| crystal | symmetry | system | method | remark | result | measured |
|---|---|---|---|---|---|---|
| cobalt triantimonide skutterudite | - | - | DFT (PBE) | - | longitudinal speed of sound 4.67 km/s; transverse speed of sound 2.79 km/s; Debye temperature 319 K | longitudinal speed of sound = 4623 m/s, or 4.623 km/s, transverse speed of sound = 2.83 km/s (skutterudite, 298 K, 99% dense), Debye temperature = 307 K (skutterudite) |
| skutterudite cobalt triarsenide | No. 204 | - | AM05 | - | bulk modulus 129 GPa | bulk modulus = 101 GPa (skutterudite) |
| C15 ScAl2 | Fd-3m | - | B3LYP | - | volume 18.3 Å³/atom | - |
| wurtzite-stannite copper cadmium germanium sulfide | - | - | r²SCAN-L | - | volume 20.0 Å³/atom | volume = 19.85 Å³/atom (diffraction) |
| tin selenohypodiphosphate (Sn2P2Se6) | No. 14 | - | r²SCAN+rVV10 | - | cohesive energy 3.32 eV per atom | - |
| alpha-molybdenum disilicide | - | - | revTPSS | - | lattice constant a 3.187 Å; lattice constant c 7.829 Å | a = 3.2, c = 7.86 Å (C11b) |
| eulytine (bismuth orthosilicate) | - | - | MS2 | - | lattice constant a 10.278 Å | a = 10.278 Å (diffraction) |
| TaNi3 | No. 11 | - | PBE+D3 | - | volume 12.0 Å³/atom | TaNi3 (Pmmn): volume = 12.34 Å³/atom (diffraction) |
| kamiokite (Fe2Mo3O8) | - | - | r²SCAN+U | - | volume 11.3 Å³/atom | volume = 11.16 Å³/atom (diffraction) |
| spinel ZnCr2S4 | Fd-3m | - | r²SCAN0 | - | spin moment of Cr 2.86 μB | - |
| 3C-gallium phosphide | - | - | SCAN | - | longitudinal speed of sound 6.30 km/s; transverse speed of sound 3.67 km/s; Debye temperature 443 K | longitudinal speed of sound = 6.32 km/s (298 K), transverse speed of sound = 3.75 km/s, Debye temperature = 446 K (sphalerite) |
| 1T-titanium diselenide | No. 164 | - | DFT (PBE) | - | formation energy -1.12 eV/atom | - |
| BiVO2(SeO3)2 | P21/c | on the r2SCAN structure | r²SCANh | - | computed least direct gap 3.45 eV | - |
| Re2P | No. 62 | - | RPBE | - | bulk modulus 289 GPa | bulk modulus = 304 GPa (powder) |
| D03-ordered triiron aluminide | - | - | optB86b-vdW | - | bulk modulus 186 GPa | bulk modulus = 147 GPa (sound velocities) |
| Cs2MgSn3Se8 | No. 19 | - | r²SCAN+rVV10 | - | formation energy -0.89 eV/atom | - |
| bismuth oxyselenide (Bi2O2Se) | No. 139 | - | LAK | - | formation energy -0.99 eV/atom | formation enthalpy = -437.7 kJ/mol (298 K, temperature dependence of measured decomposition pressure) |
| long-period superstructure ε-Cu3Sn | - | - | OFR2 | - | formation energy 0.02 eV/atom | Cu3Sn (ε): formation enthalpy = -31 kJ/mol (298 K) |
| wurtzite cadmium selenide | No. 186 | - | PBE+D3 | the highest polar mode's | TO phonon at Γ 168 cm⁻¹ | zone-centre TO phonon = 21 meV, or 169 cm⁻¹ (wurtzite, 300 K, E1) |
| Rb2CO3 | P21/c | - | BLYP | it relaxed far from the starting structure | computed band gap 3.07 eV | - |
| M'-yttrium tantalate | No. 13 | - | DFT (PBEsol) | - | computed least direct gap 4.43 eV | YTaO4 (C2/c): band gap = 5.0 eV (transmittance) |
| tetragonal silver gallium sulfide | - | - | B3LYP | - | elastic constant C33 72.8 GPa; elastic constant C44 30.7 GPa; elastic constant C66 32.3 GPa | C33 = 75.8 GPa (tetragonal, single crystal, 298 K), C44 = 24.1 GPa (tetragonal, single crystal, 298 K), C66 = 30.8 GPa (chalcopyrite, Brillouin scattering) |
| galenobismutite (PbBi2S4) | - | - | DFT (r2SCAN) | it relaxed far from the starting structure | computed least direct gap 1.49 eV | - |
| CsBa2SnS4Cl | P21/c | - | hybrid DFT (HSE06) | - | volume 31.6 Å³/atom | volume = 30.44 Å³/atom (153 K, diffraction) |
| sillenite-type Bi12GeO20 | - | - | DFT (r2SCAN) | - | elastic constant C33 128 GPa; elastic constant C44 25.2 GPa; elastic constant C66 25.2 GPa | C44 = 24.9 GPa (cubic, single crystal, 298 K) |
| wolframite-type nickel tungstate | - | - | DFT (PBEsol) | - | volume 10.3 Å³/atom | volume = 10.65 Å³/atom (diffraction) |
| osmium tetroxide (OsO4) | No. 15 | on the r2SCAN+rVV10 structure | RPA | - | cohesive energy 4.58 eV per atom | - |
| A15 Nb3Sn | Pm-3n | - | AM05 | - | lattice constant a 5.251 Å | a = 5.291 Å (cubic, single crystal, 293 K, X-ray diffraction) |
| Pb3O4 | P42/mbc | - | HSE06, corrected for spin-orbit coupling | - | computed band gap 2.11 eV | band gap = 2.25 eV (red lead) |
| rock-salt PbSe | Fm-3m | - | optB86b-vdW | - | lattice constant a 6.154 Å | a = 6.14 Å (powder, X-ray diffraction) |
| Mn2Al3Si3O11(OH)3 | No. 11 | - | SCAN | - | elastic constant C33 289 GPa; elastic constant C44 65.3 GPa; elastic constant C66 93.9 GPa | - |
| chromium tetraphosphide (CrP4) | No. 15 | - | PBE+D3 | - | longitudinal speed of sound 8.39 km/s; transverse speed of sound 5.23 km/s; Debye temperature 694 K | - |